Fe$_3$Pd (No. 59) by PBEsol+SOC -> total magnetic moment per atom 2.1 μB/atom
VFeCoPd (No. 47) by PBEsol (remark: doubtful) -> total magnetic moment per atom 0.5 μB/atom
HfVS$_3$Te (No. 156) by PBEsol -> total magnetic moment per atom 0.2 μB/atom
Ba3Fe3Si2TaO14 (P321), spins 120° order by SOGGA -> total magnetic moment per atom 0.0 μB/atom
Sr$_2$La$_2$NiW$_2$O$_{12}$ (No. 166) by PBEsol -> total magnetic moment per atom 0.1 μB/atom [measured: Sr2La2NiW2O12 (R-3): saturation moment per atom 0.1016 μB (powder, 2 K, SQUID saturation magnetization)]
Rb$_2$CuBrCl$_2$I (No. 38) by HSE06 (remark: not the ground state; doubtful: two programs disagree under PBEsol) -> total magnetic moment per atom 0.1 μB/atom
Lu$_2$IrCo (No. 123), using the Sc$_2$IrCo cell parameters by WC -> total magnetic moment per atom 0.1 μB/atom
La2CrRu3P4 (P-4m2) by TPSS -> total magnetic moment per atom 0.3 μB/atom